| Formula | Space group | measured | Theory | Result |
|---|---|---|---|---|
| Fe(OH)3 | P6_3, no. 173 | - | PET-OMat, harmonic (on a structure that the potential relaxed and DFT didn't) | wavenumber of the lowest-lying q = 0 optical phonon computed with an ML potential (negative for an unstable mode) 165 cm⁻¹; ML-potential frequency of the top Gamma-point phonon excluding the LO shift 3422 cm⁻¹; lowest vibrational wavenumber among modes that double the unit cell (machine-learned force field, negative when imaginary) 75 cm⁻¹; most negative phonon frequency (MLIP, 0 if no imaginary modes) 0 cm⁻¹; MLIP maximum phonon frequency 3447 cm⁻¹; mean phonon frequency ⟨ω⟩ (MLIP) 903 cm⁻¹ |
| Cs2NiAs2 | Cmcm, no. 63 | - | r2SCAN | formation energy -0.52 eV/atom |
| Ba3Fe8Ge2As6 | Amm2, no. 38 | - | PBE | calculated E_gap 0.00 eV |
| Mg(N3)2 | Ama2 | - | r2SCAN | mass per unit volume 1.28 g/cm^3; formation energy with respect to competing phases 316 meV per atom; cohesive energy E_c 4.26 eV/atom |
| TiHgB | P-3m1, no. 164 | - | PBE | mass per unit volume 9.97 g/cm^3; formation energy with respect to competing phases 16 meV per atom; cohesive energy E_c 4.45 eV/atom; electronic DOS g(E_F) 0.25 per eV per atom |
| CsTiF4 | P4/mbm | CsTiF4 (P4/nmm): volume 16.91 Å³/atom (diffraction) | r2SCAN | average volume per atom 17.1 Å^3/atom |
| Hf9Ge5Te7 | P3m1 | - | r2SCAN+rVV10 | mass per unit volume 9.27 g/cm^3; formation energy with respect to competing phases 36 meV per atom; cohesive energy E_c 5.50 eV/atom; electronic DOS g(E_F) 0.41 per eV per atom |
| SmAu2Ge2 | I4/mmm, no. 139 | - | PBEsol | formation energy -0.57 eV/atom |